cubic Cu5La in F-43m by HSE06 => computed energy gap 0.0 eV; vs expt.: Cu5La (Haucke compound, P6/mmm): band gap = 0 eV (a metal, no gap)
tetragonal AuCa2Sb in P4/mmm by HSE06 => computed energy gap 0.0 eV
rhombohedral thallium bismuth ditelluride in R3m by HISS => computed energy gap 1.0 eV
tetragonal Ge2Pb in I41/amd by r2SCAN+SOC => computed energy gap 0.0 eV
InAl4P4As in R3m, +2% uniaxial strain along [1-100], other dimensions held by SCAN => computed energy gap 1.5 eV
Pb4SnS3Se2 in Imm2, -2% biaxial strain in the (100) plane by HSE06 => computed energy gap 0.3 eV
3R-WSe2 in R3m, +1% biaxial strain in the (0001) plane by RS-DDH => computed energy gap 1.4 eV; vs expt.: unstrained WSe2 (2H, P63/mmc): band gap = 1.2 eV (bulk, indirect)
rhombohedral caesium hexafluoroosmate(V) in R-3m by HSE06 => computed energy gap 3.7 eV
orthorhombic Na2PtSe2 in Cmc21, uniaxially strained by +2.4% along [010], zero transverse strain by r2SCAN+rVV10 => computed energy gap 1.1 eV
cubic CdTe4Zn3 in P-43m by AM05 => computed energy gap 1.0 eV
Pb2SnBr6 in R-3m, at 3 GPa by HSE06 => computed energy gap 2.7 eV
orthorhombic B4NbTa2 in Immm, at the lattice parameters of Ta2VB4 by HISS => computed energy gap 0.0 eV
trigonal GeMoSi in P3212 by HSE06 => computed energy gap 0.5 eV
rhombohedral Al3CoTa2 in R-3m, at a pressure of 7.5 GPa by r2SCAN+rVV10 => computed energy gap 0.0 eV
hcp cobalt metal in P63/mmc, uniaxially strained by +2% along [1-100] by LDA => computed energy gap 0.0 eV; vs expt.: unstrained Co (P63/mmc): band gap = 0 eV (a metal, no gap)
monoclinic AlInSe2Te in Cm, biaxial ε∥ = -0.8%, (001) plane by TM => computed energy gap 0.0 eV
tetragonal cupric telluride in P42/mnm by HSE06 => computed energy gap 0.0 eV
rhombohedral Al4InP4Sb in R3m, uniaxially strained by -1.5% along [11-20] by HSE06 => computed energy gap 0.7 eV
orthorhombic La2MgO4 in Cmce by DD-PBE0 => computed energy gap 5.4 eV
wurtsalt N2ZnZr in P3m1, at a pressure of 10 GPa by HSE06 => computed energy gap 3.2 eV
arsenopyrite (iron arsenide sulfide), at a pressure of 1.5 GPa by TPSSh => computed energy gap 1.3 eV; vs expt.: FeAsS (P21/c) at ambient pressure: band gap = 0.78 eV
monoclinic LiNa3Se4Sr2 in Cm by RS-DDH => computed energy gap 4.1 eV
orthorhombic Al3Fe3PtRu2Ti3 in Imm2 by HSE06 => computed energy gap 0.0 eV
triclinic Ba2SSeTe2 in P1, biaxial ε∥ = -1.2%, (001) plane by GW (G0W0 from r2SCAN) => computed energy gap 1.7 eV
monoclinic AgBaBiS3 in P21/m by HSE06 => computed energy gap 1.9 eV
tetragonal Al2SiTi in I-4m2 by PBEsol+DMFT => computed energy gap 0.0 eV
In5NP3As in Imm2, -1% uniaxial strain along [100] by r2SCAN (remark: doubtful: the gap is so narrow that the bands may be crossed or inverted) => computed energy gap 0.1 eV
tetragonal strontium titanium trioxide in I4/mcm, uniaxially strained by +1% along [100] by HSE06 => computed energy gap 3.3 eV; vs expt.: SrTiO3 (perovskite, I4/mcm): band gap = 3.25 eV (single crystal, 8 K, time-gated photoluminescence)
monoclinic O4SbSc in P21/c by WC => computed energy gap 2.1 eV
CsI2 in C2/m, +2% biaxial strain in the (100) plane by r2SCAN => computed energy gap 1.9 eV
SbAsO4 in I41/a by HSE06 => computed energy gap 3.5 eV
monoclinic As2BaGeO8 in C2/m, biaxial ε∥ = -3%, (001) plane by r2SCAN+D3(BJ)-ATM => computed energy gap 4.0 eV